DFT results

At the GW (G0W0 from PBE) level, monoclinic ordered Zr0.25Hf0.75O2 in P2/m, no. 10 shows a calculated minimum direct band gap of 5.528 eV.

At the DFT (LDA) level, trigonal ordered MgS0.875Se0.125 in P3m1, no. 156 shows a calculated minimum direct band gap of 2.369 eV.

According to HSE06@PBE, InAl3N4 in Pm has a calculated minimum direct band gap of 3.181 eV.

At the DFT-HSE06 level, orthorhombic BaSrZn2O2S2 in Amm2, no. 38 (-2.25% (001) biaxial strain) shows a calculated minimum direct band gap of 3.811 eV.

According to HSE06@PBE, CdZn2SSe2 in P3m1 has a calculated minimum direct band gap of 2.219 eV.

According to PBE0@PBE, monoclinic ZnSnF6 in Pm, no. 6 (-1.5% (100) biaxial strain) has a calculated minimum direct band gap of 4.847 eV.

According to DFT-PBE, orthorhombic ZnSb in Pbca (remark: doubtful: the gap is so narrow that the bands may be crossed or inverted) has a calculated minimum direct band gap of 0.386 eV.

At the rVV10 level, h-BN (-2.4% strain along [1-100], no Poisson relaxation) shows a calculated minimum direct band gap of 3.649 eV. Experimentally, BN (hexagonal (layered), P63/mmc) has a smallest direct gap of 6.42 eV (film, 300 K, photocurrent excitation spectroscopy).

At the PBEsol+U level, monoclinic ScCu3In2O6 in C2/m, no. 12 (under uniaxial strain of +1.5% in the [010] direction) shows a calculated minimum direct band gap of 1.637 eV.

According to DFT (LDA), orthorhombic NaAgS in Pnma, no. 62 (under 8 GPa) has a calculated minimum direct band gap of 0.312 eV.

At the GW (G0W0 from PBE) level, SnSi3C4 in P-43m (+1.6% uniaxial strain along [111], other dimensions held) shows a calculated minimum direct band gap of 2.412 eV.

According to DFT-PBEsol, CdAl2O4 in I-4 (at 4 GPa) has a calculated minimum direct band gap of 3.158 eV.

According to mBJ, trigonal AlCu2InO4 in P-3m1, no. 164 has a calculated minimum direct band gap of 2.137 eV.

At the DFT-r2SCAN level, monoclinic ordered Ge0.625Si0.375 in Pm, no. 6 shows a calculated minimum direct band gap of 0.554 eV.

According to DFT-PBE, tetragonal Ba2ZrTiO6 in P4/mmm, no. 123 (+3% strain along [110], no Poisson relaxation) has a calculated minimum direct band gap of 2.301 eV.

According to WC, Pb4Mg4S7Se in Cm has a calculated minimum direct band gap of 1.687 eV.

At the PBE0 level, rock-salt SrTe in Fm-3m (-3.6% biaxial strain in the (111) plane, other dimensions held) shows a calculated minimum direct band gap of 3.641 eV. Experiment gives unstrained SrTe (Fm-3m) a smallest direct gap of 3.6 eV (optical spectroscopy).

At the HSE06@PBE level, ilmenite-type LiAsO3 in R-3, no. 148 (-1.6% (0001) biaxial strain) shows a calculated minimum direct band gap of 6.108 eV.

According to HSE06@PBE, monoclinic LiSbO2 in C2/c, no. 15 has a calculated minimum direct band gap of 3.041 eV.

At the HSE06@PBE level, monoclinic ordered MoS0.25Te1.75 in Pm, no. 6 shows a calculated minimum direct band gap of 1.090 eV.

At the GW (G0W0 from PBEsol) level, zincblende ZnS in F-43m, no. 216 shows a calculated minimum direct band gap of 3.326 eV. In the lab, ZnS (F-43m) shows a band gap of 3.68 eV (zinc blende, direct, bulk).

At the HSE06@PBE level, hexagonal ordered In0.5Al0.5N in P-6m2, no. 187 shows a calculated minimum direct band gap of 2.399 eV. Experimentally, In0.5Al0.5N (alloy, wurtzite, P63mc) has an optical gap of 2.56 eV (film, sputtered on sapphire, degenerate n-type 10^20-10^21 cm-3, Burstein-Moss shifted).

According to HSE06@PBE, hexagonal Y5AlN6 in P-6m2, no. 187 has a calculated minimum direct band gap of 2.280 eV.

According to DFT-PBE, rhombohedral HfSiC2 in R3m, no. 160 ((0001) in-plane biaxial strain of +2%, no out-of-plane cell relaxation) has a calculated minimum direct band gap of 1.324 eV.